When monoclinic Al3AsGaP3 in Cm is calculated with DFT-PBEsol, the volume is 21.0 Å³/atom.
We ran MACE-MPA-0+D3(BJ) (machine-learned potential) on trigonal AsBrZr in P3m1 and found that its volume is 25.5 Å³/atom.
We ran PET-MAD-S 1.6 (machine-learned potential) on SiSn in Cm and found that its volume is 26.9 Å³/atom.
We ran DFT-PBE on monoclinic InN6Sc2Y3 in Cm and found that its volume is 13.5 Å³/atom.
We ran PET-OMAD-S (machine-learned potential) on monoclinic AlAs3In5P3 in Pm and found that its volume is 25.9 Å³/atom.
We ran Stillinger-Weber (force field) on sphalerite (zinc sulfide) and found that its volume is 19.7 Å³/atom. When it is measured, the volume is 20.51 Å³/atom (diffraction).
We ran DFT-PBEsol on monoclinic Hf3NiSi4 in Pm and found that its volume is 15.8 Å³/atom.
When tetragonal Cu3NiZn4 in I4/mmm is calculated with DFT-PBEsol, the volume is 12.1 Å³/atom.